Simulation summary

Sc4Al3N7 in No. 12 by PET-OMat-S (machine-learned potential) -> formation energy -1.59 eV/atom
chalcopyrite zinc germanium diarsenide in No. 122, -3% [001] uniaxial strain by BLYP -> volume 25.2 Å³/atom [experimental value: unstrained ZnGeAs2 (I-42d): volume = 22.40 Å³/atom (diffraction)]
LiMoP2O8 in No. 14 by GGA-PBE -> magnetic moment 0.08 μB/atom
Ca2LaRuO6 in No. 148 by r²SCAN -> electron effective mass 1.00 m_e
EuPdZn2In2 in Cmcm by PBE+U -> largest spin moment on one atom 6.740 μB
Cr3Se4 in No. 12 by GGA-PBE -> volume 20.3 Å³/atom
LiNbSe3 in No. 12 by GGA-PBEsol -> density of states within about 0.4 eV of the Fermi level 0.285 states/eV per atom
AuFeTe2 in No. 8, +4.5% [100] uniaxial strain by GGA-PBEsol -> longest distance from Fe to its first shell of neighbours 2.558 Å, mean transverse strain -1.903 %
Y2Mn2O7 in No. 227, -2.25% [001] uniaxial strain by GGA-PBEsol -> largest spin moment on one atom 2.469 μB, energy relative to the unstrained cell 4.933 meV/atom, uniaxial stress, positive in tension -6.337 GPa
orthorhombic tridymite (silicon(IV) oxide) in No. 20, biaxial ε_∥ = +2.4%, (001) plane by Tersoff (force field) -> energy relative to the unstrained cell 7.987 meV/atom, mean in-plane stress, positive in tension 3.387 GPa
NbC in P63/mmc by PW91 -> volume 11.3 Å³/atom [experimental value: NbC (Fm-3m): volume = 11.16 Å³/atom (diffraction)]
PdNiGeSi in Pmn21 by DFT-LDA -> lattice constant a 3.352 Å, lattice constant b 5.539 Å, lattice constant c 5.869 Å, density 8.102 g/cm³, mean distance to the nearest neighbour 2.360 Å
In5GaN6 in No. 25 by r²SCAN -> elastic Debye temperature 406.6 K
AgMnRhF6 in No. 102 by PBE+U -> largest spin moment on one atom 4.670 μB
HfSiC2 in No. 156 by PET-OMAD-S (machine-learned potential) -> lowest optical phonon at the zone centre (negative if imaginary) 36.55 cm⁻¹
ZrGeO4 in P4/nbm by DFT-LDA (remark: doubtful: it includes the strain energy of another functional's geometry) -> formation energy -2.97 eV/atom
SrSnSb in No. 146 by GGA-PBEsol -> density of states within about 0.4 eV of the Fermi level 0.427 states/eV per atom
SnSi7 in R3 by GGA-PBE -> formation energy 0.20 eV/atom
TaMoMn4 in No. 194 by GGA-PBE -> lattice constant a 4.762 Å, lattice constant c 15.59 Å
molybdenum(IV) selenide, sheet by MS2 -> electron affinity 3.95 eV
rubidium hexafluoroarsenate(V) in No. 148, -1.6% [0001] uniaxial strain by GGA-PBE -> electron effective mass 1.09 m_e
rutile titanium(IV) oxide by GGA-PBEsol (remark: without LO-TO splitting) -> highest zone-center phonon 794 cm-1 [experimental value: highest zone-centre phonon = 826 cm⁻¹ (rutile, Raman-active B2g mode)]
CoPdSi2 in P21, +1.6% biaxial strain in the (001) plane, other dimensions held by GGA-PBE -> density of states within about 0.2 eV of the Fermi level 0.463 states/eV per atom, energy relative to the unstrained cell 7.332 meV/atom, mean in-plane stress, positive in tension 5.545 GPa
zinc-blende InAs in F-43m, +1.2% biaxial strain in the (111) plane by CHGNet 0.3.0 (machine-learned potential) -> lowest optical phonon at the zone centre (negative if imaginary) 118.3 cm⁻¹
MnFeCo in No. 107, -2% [100] uniaxial strain by GGA-PBEsol (remark: doubtful) -> spin polarisation near the Fermi level 43.88 %
Ag2GaAlS4 in Ama2 by HSEsol -> computed band gap 0.89 eV
half-Heusler TiPtGe in F-43m by HSE -> computed band gap 1.71 eV
TiGeO4 in No. 65, +1% biaxial strain parallel to (010), zero out-of-plane strain by HSEsol -> computed smallest direct gap 2.731 eV
perovskite RbMnF3 in Pm-3m by HSE -> magnetic moment 0.00 μB/atom
ordered Ta0.4Nb0.6C in No. 12, lattice fixed to that of Ta2Nb3N5 by DFT-LDA -> density of states within about 0.2 eV of the Fermi level 0.321 states/eV per atom
gadolinium scandium oxide in No. 62 by PBE+U -> magnetic moment 1.40 μB/atom
molybdenum by r²SCAN -> bulk modulus 275 GPa [experimental value: bulk modulus = 272.5 GPa (300 K)]